Simulation summary

* rhombohedral NbSSe (space group R3m), free-standing 2D crystal, 2 layers: PBE+D3(BJ) computed band gap 0.00 eV
* 4H-NbSe2 (space group P-6m2): LDA+SOC computed band gap 0.00 eV; vs experimental value: band gap 0 eV (a metal, no gap)
* wurtzite AlN (space group P63mc), (10-10) surface, 8.1 Å film: HSE06@PBE computed band gap 3.82 eV; vs experimental value: bulk AlN (P63mc): band gap 6.3 eV (direct)
* monoclinic InAl2GaO6 (space group Cm): GW (G0W0 from PBE) computed band gap 3.99 eV
* cotunnite-type CaH2 (space group Pnma), (010) surface, 3.5 Å film: PBE computed band gap 3.34 eV
* CoGa, (110) film, about 12 Å thick, with Ti for the outermost Ga: PBEsol computed band gap 0.00 eV
* trigonal Cd3Mg3Se5S (space group P31m): PBE0@PBE computed band gap 2.84 eV
* monoclinic In2MgSb(010) (space group Cm), 10.3 Å film: PBEsol computed band gap 0.00 eV
* orthorhombic IrSbTe(100) (space group Pca2_1), 16.0 Å film: HSE06@PBE computed band gap 0.71 eV
* orthorhombic BaI2: HSE06@PBE computed band gap 4.41 eV
* orthorhombic NiPdGe2 (space group Pmn2_1): PBE computed band gap 0.00 eV
* rhombohedral ZrCdAu6S6 (space group R3): PBE0@PBE computed band gap 1.88 eV